Simulation summary

compound; symmetry; system; expt.; theory; remark; result
vanadium tungsten aluminum carbide V3WAl2C2; No. 156; neutral vanadium antisite on the Al site (next to 6 Al, 3 V and 3 W), 32-atom cell; -; DFT (r2SCAN); -; "mean radial displacement of the defect's first coordination shell (positive outward) 0.001 angstrom; maximum host-atom displacement 0.024 angstrom"
Fe5Co3PtNi intermetallic; No. 99; (110)-oriented surface, 7.7 Å film; -; hybrid DFT (HSE06); -; net spin moment 2.3 μB per atom
strontium tin sulfide SrSnS2; No. 31; (100)-oriented surface, 4.1 Å film; -; DFT-PBEsol; -; E_vac − E_CBM 2.6 eV
Li2Ti6O13; C2/m; In substituting for Ti (site 2 of 3), 1 in 12; undoped Li2Ti6O13 (C2/m): band gap 3.52 eV (powder); hybrid DFT (HSE06); doubtful: the cell isn't fully relaxed; "theoretical widest band gap in the vicinity of the Fermi level 2.307 eV; theoretical highest occupied to lowest unoccupied eigenvalue gap 2.163 eV; cell spin magnetic moment 1 Bohr magnetons; largest on-site spin moment 0.755 Bohr magnetons"